Computed values

compound & space group & system & experimental value & method & remark & volume [Å³ per atom] \\
\hline
Ge2C & I-4m2 & - & - & MS-B86bl & - & 15.2 \\
CsLiTe & Pnma & - & - & PET-OMat-S (machine-learned potential) & - & 41.1 \\
K4SiCN4 & C2/m & - & - & PET-OMat-S (machine-learned potential) & - & 21.0 \\
MgCu2SiSe3Te & Cm & - & - & GGA-PBEsol & - & 22.9 \\
zinc blende mercuric selenide & F-43m & - & volume 27.98 Å³/atom (diffraction) & PET-MAD-S 1.6 (machine-learned potential) & - & 29.8 \\
CuAl2Se4 & P-42m & - & - & PET-OMAD-S (machine-learned potential) & - & 22.6 \\
In4N3P & Cm & - & - & DFT-LDA & - & 17.1 \\
ScSnN & P-6m2 & - & - & HSE & - & 17.4 \\
FeBi2 & I4/mcm & - & - & HSE & doubtful & 24.3 \\
BaRh2Sn & R-3m & - & - & r2SCAN+rVV10 & - & 24.9 \\
Y3NiAl4 & Im-3m & - & - & DFT-LDA & - & 19.9 \\
Al4BNPAs3 & Cm & - & - & HSE & - & 17.9 \\
MgZr2Au3 & P4/mmm & - & - & r²SCAN & - & 18.8 \\
AgIr2Sn2 & P-3m1 & - & - & GGA-PBEsol & - & 18.7 \\
WPt5 & P-62m & under 6 GPa pressure & - & WC & - & 14.8 \\
ScGe2 (scandium digermanide) & Cmcm & - & - & HISS & - & 18.1 \\
HfCu3S4 & I-42m & - & - & GGA-PBEsol & - & 18.7 \\
MnCoIrSn & Pmmm & - & - & MACE-MPA-0 (machine-learned potential) & - & 14.7 \\
Ba4AsP11 & P1 & - & - & optB88-vdW & - & 26.3 \\
NaLi2PBr6 & R-3 & - & - & PBEsol+D3(BJ) & - & 23.9 \\
Sc3NiCu2 & Cmmm & - & - & r²SCAN & - & 16.5 \\
fluorite CdF2 & Fm-3m & - & volume 13.03 Å³/atom (diffraction) & AFQMC & - & 13.0 \\
Ir4Co & I4/m & - & - & GGA-PBEsol & - & 13.4 \\
ferroelectric LN & - & under 6 GPa pressure & LiNbO3 (R3c) at ambient pressure: volume 10.62 Å³/atom (293 K, diffraction) & HSE & - & 10.0 \\
LaYV2O8 & I-4m2 & - & - & LDA+U & - & 13.8 \\
Sr2RhGa & R3m & - & - & vdW-DF-cx & - & 31.3 \\
Ga4As2BiP & I-4 & biaxial ε∥ = -0.8%, (110) plane & - & GFN1-xTB (tight binding) & - & 26.4 \\
LaTlO3 & P63/mmc & - & - & HSE & - & 16.4 \\
Sr4Zn & I4/m & - & - & PET-OMAD-S (machine-learned potential) & - & 42.3 \\
BaAgAuSiSe4 & C2 & - & - & GGA-PBEsol & - & 25.8 \\
V5Mo & P-3m1 & biaxial ε∥ = +2.4%, (0001) plane & - & GGA-PBEsol & - & 13.5 \\
Ti3S2Se4 & P3m1 & biaxial ε∥ = -0.5%, (0001) plane & - & rVV10 & - & 21.4 \\